As2 Ir2 La1 (space group P4/nmm, tetragonal)
functional: PBE
cell volume per atom: 19.0 A^3/atom

1T-nickel ditelluride (space group P-3m1, trigonal)
functional: PET-OMat-S (machine-learned potential)
cell volume per atom: 22.8 A^3/atom
experimental value: volume 22.94 Å³/atom (diffraction)

Co1 Mn1 Ni2 (space group F-43m, cubic)
functional: MEAM (force field)
cell volume per atom: 11.3 A^3/atom

VMoCo4 (space group C2/m)
functional: revPBE
cell volume per atom: 12.1 A^3/atom

FeNiS4 (space group P2/m)
functional: MACE-MPA-0 (machine-learned potential)
cell volume per atom: 14.0 A^3/atom

Fe2 Mn1 Ni3 (space group Pmmm, orthorhombic)
functional: MEAM (force field)
cell volume per atom: 11.6 A^3/atom

Ga8PAs7 (space group Cm)
functional: revPBE
cell volume per atom: 24.1 A^3/atom

Ge1 O8 Si1 Sn2 (space group Pm, monoclinic)
functional: rigid-ion Morse (force field)
cell volume per atom: 10.4 A^3/atom